First-principles data

vdW-DF-C09 gives the (010) surface of AgMnO2 in C2/m (8.6 Å film) (remark: not the ground state; doubtful: it includes the strain energy of another functional's geometry) a surface energy of 1.36 J/m².

PET-OMat-S (machine-learned potential) gives a neutral K interstitial in CsKCdSn in Amm2 (32-atom cell, from the pure elements) an E_form of 0.72 eV.

DFT (PBEsol) gives MgHfZn in P4/nmm an average volume per atom of 18.8 Å³ per atom.

DFT (PBEsol) predicts that a substitutional Ca impurity at the Y site in yttrium orthoaluminate perovskite (1 out of 8) (remark: doubtful: the moment doesn't fit the electron count, so bands are partly filled on this k-mesh) has a M_tot per cell of 0.522 Bohr magnetons and a largest local magnetic moment (spin contribution) of 0.041 Bohr magnetons.

HSE06 hybrid DFT gives Cu3NbSeTe3 in R3m a calculated widest gap in the density of states around EF of 1.600 eV and a calculated gap between the highest occupied and lowest unoccupied levels of 1.600 eV.

HSE06 hybrid DFT predicts that a two-dimensional structure of HfO6SiSn2 in R3 (number of layers: 1) has a calculated band-gap energy of 4.75 eV.

r2SCAN meta-GGA predicts that the Pd-Ni compound Pd7Ni in Fm-3m has a density of states N(E) averaged over approximately EF ± 0.4 eV of 1.258 states/eV per atom, a spin polarisation of the electronic states near the Fermi level of -49.93 % and a largest local magnetic moment (spin contribution) of 1.134 Bohr magnetons.

r2SCAN-L predicts that neutral antisite In on the Yb sublattice in Yb-Cu-In compound YbCu4In in F-43m (calculated in a cell of 24 atoms) has a density of states N(E) averaged over approximately EF ± 0.4 eV of 0.405 states/eV per atom.

r2SCAN meta-GGA predicts that the (010) surface of Na2Cu2ZrS4 in C2/m (7.4 Å film) has a surface energy of 0.71 J/m².

OFR2 gives Br substituting for B (3-fold site) in Ti3B4 in Immm (25% Br) a density of states N(E) averaged over approximately EF ± 0.4 eV of 0.381 states/eV per atom.

HSE06 hybrid DFT gives a substitutional Ta impurity at the Zn site in wurtzite zinc selenide (1 out of 24) (remark: doubtful) a calculated widest gap in the density of states around EF of 1.338 eV. Experimentally, undoped ZnSe (wurtzite, P63mc) has a band gap of 2.8 eV (300 K, direct).

r2SCAN meta-GGA predicts that B2 rhodium aluminide in Pm-3m has a density of states N(E) averaged over approximately EF ± 0.4 eV of 0.299 states/eV per atom.

WC predicts that the (001) surface of scheelite-type CaMoO4 in I41/a (8.5 Å film) has a calculated band-gap energy of 3.37 eV. When bulk CaMoO4 (tetragonal scheelite, I41/a) is measured, the band gap is 3.79 eV (powder, UV-vis diffuse reflectance).

HSE06 hybrid DFT gives a substitutional H impurity at the O site (site 4 of 4) in FFeNaO4S in P-1 (1 out of 16) (remark: doubtful) a calculated widest gap in the density of states around EF of 2.141 eV.

DFT (PBEsol) predicts that a substitutional Pt impurity at the Zn site in zinc silicate-II (1 out of 8) (remark: doubtful: two programs disagree under PBEsol) has a largest local magnetic moment (spin contribution) of 1.292 Bohr magnetons.

r2SCAN meta-GGA gives a neutral missing Ca atom in Ca-Ag-Cu-Sn compound Ca2AgCu3Sn4 in P-4m2 (30-atom supercell, referenced to the pure elements) (remark: doubtful) an E_form of 3.26 eV.

HSE06 hybrid DFT predicts that a (100)-oriented As3Ga3In2Sb2 surface in Imm2 (8.5 Å thick film) has a calculated minimum vertical band gap of 1.384 eV.

DFT (PBEsol) predicts that the (100) surface plane of V-Cr compound V4Cr5 in I4/mmm (8.6 Å thick film) has a density of states N(E) averaged over approximately EF ± 0.2 eV of 1.213 states/eV per atom.

HSE06+D3(BJ) predicts that a neutral Rb interstitial in RbO8 in P4/mmm (36-atom cell) has a density of states N(E) averaged over approximately EF ± 0.4 eV of 0.312 states/eV per atom.

HSE06 hybrid DFT gives a (001)-oriented pyroxene-type iron metagermanate surface (7.5 Å thick film) a VBM depth below vacuum of 5.99 eV.

r2SCAN meta-GGA predicts that a (010)-oriented GeMo2Si3 surface in Amm2 (4.6 Å thick film) has a mean nearest-neighbour (NN) spacing of 2.515 Å, a separation of the film's two opposite outermost atomic planes of 2.782 Å and a minimum distance between any two atoms of 2.484 Å.

r2SCAN meta-GGA gives the (010) surface plane of W-Ir-Rh compound WIrRh in P21/m (4.3 Å thick film) a mean nearest-neighbour (NN) spacing of 2.538 Å, a separation of the film's two opposite outermost atomic planes of 2.075 Å and a minimum distance between any two atoms of 2.528 Å.

MACE-MPA-0 (machine-learned potential) predicts that Hf6NO in P-31c has a bulk modulus K of 160 GPa.

r2SCAN+rVV10 predicts that the Ni-Al compound Ni2Al in Pnma has a calculated band-gap energy of 0.00 eV.